DFT results

PET-OMAD-S (machine-learned potential) gives tetragonal rutile SnO<sub>2</sub> an elastic stiffness c44 of 87.47 GPa, a Poisson's ratio (Voigt–Reuss–Hill average) of 0.380, a longitudinal sound velocity v<sub>l</sub> (polycrystalline) of 5.993 km s⁻¹, a transverse acoustic velocity v<sub>T</sub> in polycrystalline form of 2.641 km s⁻¹ and an elastic-constant Debye temperature T<sub>D</sub> of 385.7 K. Measurements on SnO2 (P42/mnm) find a C44 of 103.1 GPa (single crystal, 300 K), a Poisson's ratio of 0.29 (298 K), a longitudinal speed of sound of 7.05 km/s, a transverse speed of sound of 3.84 km/s (rutile) and a Debye temperature of 563 K (rutile).
DFT-HSE06 predicts that CsCl-type InY has an electronic DOS in a window of about ±0.2 eV centered on the Fermi energy of 0.424 states/eV per atom and a Fermi velocity averaged over the Fermi surface of 5.687 10⁵ m/s.